DFT results

HSE06 gives AlFeO₄ (P2₁/c) (remark: not the ground state) a maximum spin magnetic moment on a single atom of 2.530 Bohr magnetons. r2SCAN gives MnTiF₆ (manganese fluorotitanate) (Fm3̄m) (uniaxial strain ε = +2% along [111]) a maximum spin magnetic moment on a single atom of 4.409 Bohr magnetons, an energy relative to the unstrained structure of 0.812 meV atom⁻¹ and a longitudinal stress in uniaxial tension (+) or compression (−) of 0.858 GPa. HSE06 gives GdKTe₂ (R3̄m) (uniaxial strain ε = -0.8% along [0001]) a maximum spin magnetic moment on a single atom of 7.069 Bohr magnetons, an energy relative to the unstrained structure of 0.268 meV atom⁻¹ and a longitudinal stress in uniaxial tension (+) or compression (−) of -0.294 GPa. HSE06 gives BiIrSr₂O₆ (P1̄) (remark: not the ground state) a maximum spin magnetic moment on a single atom of 1.039 Bohr magnetons. In experiments on Sr3Fe2O5 (Immm), the ordered moment is 2.76 μB (for Fe, at 1.4 K, by neutron diffraction, on a powder). v2-sregTM predicts that Sr3Fe2O5 (Immm) (at 6 GPa) has a maximum spin magnetic moment on a single atom of 2.893 Bohr magnetons. r2SCAN gives RuSrTeO₆ (P312) (at a pressure of 20 GPa) a maximum spin magnetic moment on a single atom of 1.253 Bohr magnetons. PBEsol gives Gd₂Si₂O₇ (gadolinium disilicate) (C2/m) (at a pressure of 5 GPa) a maximum spin magnetic moment on a single atom of 6.850 Bohr magnetons. PBEsol predicts that Cd2MnS3 (P63mc) (+2% biaxial strain in the (11-20) plane) (remark: not the ground state) has a maximum spin magnetic moment on a single atom of 4.266 Bohr magnetons, an energy relative to the unstrained structure of 4.770 meV atom⁻¹ and a ⟨σ_∥⟩ (tension positive) of 1.662 GPa. Experiment gives unstrained BiFeO3 (R3c) an ordered moment of 3.75 μB (for Fe). PBEsol+SOC predicts that rhombohedral bismuth iron oxide (-2% biaxial strain parallel to (101̄0)) has a maximum spin magnetic moment on a single atom of 3.613 Bohr magnetons and a magnitude of the largest atomic orbital magnetic moment of 0.025 Bohr magnetons. MVS gives MnZnF₆ (R3̄) a maximum spin magnetic moment on a single atom of 2.964 Bohr magnetons. WC gives Na2MoOF5 (I4mm) a maximum spin magnetic moment on a single atom of 0.833 Bohr magnetons. PBEsol gives VZrSi₂O₇ (C2) a maximum spin magnetic moment on a single atom of 2.231 Bohr magnetons. r2SCAN predicts that VF₂Cl₂ (P2/c) (at a pressure of 3 GPa) has a maximum spin magnetic moment on a single atom of 0.905 Bohr magnetons. r²SCAN+rVV10 gives Ba4ZnCuO6 (C2/m) a maximum spin magnetic moment on a single atom of 0.565 Bohr magnetons. r2SCAN predicts that EuOH (R3̄m) (-4.5% biaxial strain parallel to (0001)) has a maximum spin magnetic moment on a single atom of 6.036 Bohr magnetons, an energy relative to the unstrained structure of 44.77 meV atom⁻¹ and a ⟨σ_∥⟩ (tension positive) of -12.59 GPa. r²SCAN+rVV10 gives V₃Ba₂O₉ (P2₁) a maximum spin magnetic moment on a single atom of 0.767 Bohr magnetons. Measurements on unstrained Sr2ScRuO6 (P21/c) find an ordered moment of 1.97 μB (for Ru, 3 K, neutron powder diffraction). HSEsol predicts that Sr2ScRuO6 (Fm-3m) (on the lattice of Ba2ScRuO6) has a maximum spin magnetic moment on a single atom of 1.829 Bohr magnetons. r²SCAN+rVV10 predicts that FeLa₂LiO₆ (R3̄) (remark: not the ground state) has a maximum spin magnetic moment on a single atom of 2.448 Bohr magnetons. r2SCAN predicts that NiBa₂TeO₆ (Fm3̄m) (remark: not the ground state) has a maximum spin magnetic moment on a single atom of 1.719 Bohr magnetons. r²SCAN+D3(BJ) predicts that CuSiO₃ (copper(II) metasilicate) (Pmma) (remark: not the ground state) has a maximum spin magnetic moment on a single atom of 0.722 Bohr magnetons. HISS gives TlTbSe₂ (R3̄m) a maximum spin magnetic moment on a single atom of 6.008 Bohr magnetons. TPSS predicts that Al₂MnS₂Se₂ (P1) has a maximum spin magnetic moment on a single atom of 4.285 Bohr magnetons. When unstrained CoCaOS (P63mc) is measured, the ordered moment is 2.72 μB (for Co, 8 K, neutron powder diffraction). r²SCAN+rVV10 predicts that CoCaOS (Cmc2₁) (under +3% shear between [010] and [100]) has a maximum spin magnetic moment on a single atom of 2.240 Bohr magnetons, an energy relative to the unstrained structure of 1.818 meV atom⁻¹ and a shear stress of 1.181 GPa. r²SCAN+rVV10 gives Mo2OF8 (C2/m) (remark: doubtful: two programs disagree under rVV10) a maximum spin magnetic moment on a single atom of 0.600 Bohr magnetons.